{"formula": "monoclinic Li₂NiFeO₄", "sg": "P2/m", "xc": "r2SCAN+U", "remark": "the magnetic order is undecided", "net spin moment [μB/atom]": 0.75}
{"formula": "orthorhombic Cs₃AsO₄", "sg": "Pnma", "xc": "r2SCAN, of the electrons alone, at long wavelengths", "birefringence": 0.003, "refraction index": 1.678}
{"formula": "orthorhombic SnB₄O₇", "sg": "P2₁2₁2", "xc": "HSE06", "theoretical smallest valence-to-conduction band separation at the same k-point [eV]": 5.03}
{"formula": "LiRh2Pb", "sg": "Fm-3m", "xc": "PBEsol", "volume per atom [Å^3/atom]": 15.1}
{"formula": "tetragonal Li₂SnGe", "sg": "I4/mmm", "xc": "r2SCAN", "theoretical band gap [eV]": 0.00}
{"formula": "cubic perovskite SrIrO3", "sg": "Pm-3m", "xc": "r2SCAN", "ΔE_f [eV per atom]": -1.70}
{"formula": "monoclinic LiCrSnSe₄", "sg": "P2/m", "xc": "r2SCAN+rVV10", "theoretical smallest valence-to-conduction band separation at the same k-point [eV]": 1.15}
{"formula": "orthorhombic LiBO₂", "sg": "Pnma", "expt.": "LiBO2 (P21/c): volume = 9.26 Å³/atom (diffraction)", "xc": "r2SCAN", "volume per atom [Å^3/atom]": 9.6}